C6H6N10O8 (P-1): theory against experiment

### Volume
| source | value | notes |
|---|---|---|
| r²SCAN+rVV10 | 9.69 Å³/atom | calculated |
| expt. | 10.20 Å³/atom | 153 K, diffraction |